Simulation summary

monoclinic gallium telluride, +1.5% uniaxial deformation along [010]; rVV10; average volume per atom 31.5 Å^3/atom; vs observed: unstrained GaTe (C2/m): volume = 29.94 Å³/atom (diffraction)
Sn₈SSe₃Te₄ [R3̄m]; PET-MAD-S 1.6 (machine-learned potential); average volume per atom 29.6 Å^3/atom
Ir₂Ag₅ intermetallic [C2/m]; r²SCAN+SOC; average volume per atom 16.5 Å^3/atom
C₅Ge₂Si₃ [Imm2]; PET-MAD-S 1.6 (machine-learned potential); average volume per atom 12.7 Å^3/atom
SnHfSiGeO7 [P1], -1.2% uniaxial strain along [001]; rev-vdW-DF2; average volume per atom 13.3 Å^3/atom
In₃PSb₂ [P3m1]; r²SCAN+SOC; average volume per atom 31.9 Å^3/atom
PtCuGa₂ intermetallic [I4̄m2]; SCAN+rVV10; average volume per atom 13.6 Å^3/atom
Cs₂PdS₂ (cesium palladium sulfide) [Immm]; MS1; average volume per atom 30.1 Å^3/atom